{"compound": "rock-salt ScS", "space_group": "Fm-3m", "system": "-2.25% uniaxial strain along [001]", "observed": "unstrained ScS (Fm-3m): band gap 0 eV (a metal, no gap)", "method": "M06-SX", "calculated band gap [eV]": 0.00}
{"compound": "rock-salt NbC", "space_group": "Fm-3m", "observed": "band gap 0 eV (NaCl type, a metal, no gap)", "method": "GGA-PBEsol", "calculated band gap [eV]": 0.00}